crystal; symmetry; experimental value; functional; average volume per atom [Å³ per atom]
V2Mn3Al; Cmmm, no. 65; -; r²SCAN; 13.7
Bi11In20RuSe48; P1, no. 1; -; r2SCAN+rVV10; 28.4
β-AgGaO2; -; volume 13.59 Å³/atom (293 K, diffraction); r2SCANh; 13.6
Mg2Al2Se5; P-3m1, no. 164; -; rev-vdW-DF2; 23.4
Li2Mn3O7; P-1, no. 2; -; r2SCAN+U; 9.9
Sr15Cu8Ir8VO48; P1; -; r2SCAN+U; 12.4
Zn7Hf8SbF48; P-1, no. 2; -; r²SCAN; 15.4
Sr2CaO3; P-3m1, no. 164; -; r2SCAN+rVV10; 15.8
CaPd5Ge2; I4/mmm, no. 139; -; r²SCAN; 16.2
Ti2Sn3; Cmce; -; r²SCAN; 20.9
Ca2PI; R-3m, no. 166; volume 29.75 Å³/atom (diffraction); r²SCAN; 29.8
SrBiGaTiO6; R3, no. 146; -; r2SCAN+U; 12.2
CaC2; I4/mmm; CaC2 (P-1): volume 16.32 Å³/atom (diffraction); r2SCAN+rVV10; 15.7
SrPt2As2; P21/c, no. 14; -; r²SCAN; 20.0
Hg4CdSe4S; Imm2, no. 44; -; r²SCAN; 28.6
InAlN2; P3m1, no. 156; -; r²SCAN; 12.9